Computed values

MgInAlS₄ in P4₁22, temperature: 300
functional: r2SCAN+rVV10
lattice thermal conductivity along the most conductive direction at 300 K (BTE, r2SCAN): 6.57 W/m·K
isotropic average of the lattice thermal conductivity tensor at 300 K without isotopic disorder (phonon Boltzmann equation, r2SCAN meta-GGA): 6.40 W/m·K
four-phonon (4ph) share of scattering among the phonons responsible for heat transport at 300 K from the Peierls–Boltzmann equation in r2SCAN: 5.0 %
phonon mean free path at 50% cumulative lattice thermal conductivity at 300 K (BTE, r2SCAN): 221.9 nm
BTE-calculated LTC along the a axis at 300 K using r2SCAN: 6.27 W/m·K
phonon thermal conductivity along b at 300 K from r²SCAN Boltzmann transport calculations: 6.27 W/m·K

Zn₃BeS₄ in R3m
functional: r2SCAN meta-GGA
lattice thermal conductivity along the most conductive direction at 300 K (BTE, r2SCAN): 19.30 W/m·K
r2SCAN gain in phonon thermal conductivity at 300 K with all elements monoisotopic: 7.0 %

thorium titanate in C2/c
functional: r2SCAN meta-GGA
lattice thermal conductivity along the most conductive direction at 300 K (BTE, r2SCAN): 5.58 W/m·K

LiPrO₂ in P2₁/c
functional: r2SCAN meta-GGA
lattice thermal conductivity along the most conductive direction at 300 K (BTE, r2SCAN): 3.55 W/m·K

defect chalcopyrite zinc gallium telluride
functional: r2SCAN meta-GGA
lattice thermal conductivity along the most conductive direction at 300 K (BTE, r2SCAN): 6.29 W/m·K

orthorhombic LGSe
functional: r2SCAN+rVV10
lattice thermal conductivity along the most conductive direction at 300 K (BTE, r2SCAN): 8.22 W/m·K

2H-molybdenum diselenide, temperature: 300
functional: r2SCAN+rVV10
lattice thermal conductivity along the most conductive direction at 300 K (BTE, r2SCAN): 49.11 W/m·K
isotropic average of the lattice thermal conductivity tensor at 300 K without isotopic disorder (phonon Boltzmann equation, r2SCAN meta-GGA): 37.10 W/m·K
four-phonon (4ph) share of scattering among the phonons responsible for heat transport at 300 K from the Peierls–Boltzmann equation in r2SCAN: 2.0 %
phonon mean free path at 50% cumulative lattice thermal conductivity at 300 K (BTE, r2SCAN): 121.5 nm
BTE-calculated LTC along the a axis at 300 K using r2SCAN: 49.11 W/m·K
phonon thermal conductivity along b at 300 K from r²SCAN Boltzmann transport calculations: 49.11 W/m·K
expt.: thermal conductivity = 30 W/(m K) (in the basal plane, 295 K, frequency-domain magneto-optical Kerr effect)

Sr₃GeO in Pnma
functional: r2SCAN meta-GGA
lattice thermal conductivity along the most conductive direction at 300 K (BTE, r2SCAN): 2.10 W/m·K

CuSnIrS₄ in P4₁22, temperature: 300
functional: r2SCAN+rVV10
lattice thermal conductivity along the most conductive direction at 300 K (BTE, r2SCAN): 8.78 W/m·K
isotropic average of the lattice thermal conductivity tensor at 300 K without isotopic disorder (phonon Boltzmann equation, r2SCAN meta-GGA): 8.27 W/m·K
four-phonon (4ph) share of scattering among the phonons responsible for heat transport at 300 K from the Peierls–Boltzmann equation in r2SCAN: 7.4 %
phonon mean free path at 50% cumulative lattice thermal conductivity at 300 K (BTE, r2SCAN): 128.3 nm
BTE-calculated LTC along the a axis at 300 K using r2SCAN: 7.87 W/m·K
phonon thermal conductivity along b at 300 K from r²SCAN Boltzmann transport calculations: 7.87 W/m·K

Ag₂CuSbS₄ in I4̄, temperature: 300
functional: r2SCAN meta-GGA
lattice thermal conductivity along the most conductive direction at 300 K (BTE, r2SCAN): 0.61 W/m·K
isotropic average of the lattice thermal conductivity tensor at 300 K without isotopic disorder (phonon Boltzmann equation, r2SCAN meta-GGA): 0.59 W/m·K
four-phonon (4ph) share of scattering among the phonons responsible for heat transport at 300 K from the Peierls–Boltzmann equation in r2SCAN: 36.0 %
phonon mean free path at 50% cumulative lattice thermal conductivity at 300 K (BTE, r2SCAN): 9.4 nm
BTE-calculated LTC along the a axis at 300 K using r2SCAN: 0.61 W/m·K
phonon thermal conductivity along b at 300 K from r²SCAN Boltzmann transport calculations: 0.61 W/m·K

corundum-type Mg₄Ta₂O₉ in P3̄c1
functional: r2SCAN meta-GGA
lattice thermal conductivity along the most conductive direction at 300 K (BTE, r2SCAN): 8.49 W/m·K

wurtzite-stannite copper zinc germanium sulfide in Pmn2₁
functional: r2SCAN meta-GGA
lattice thermal conductivity along the most conductive direction at 300 K (BTE, r2SCAN): 9.27 W/m·K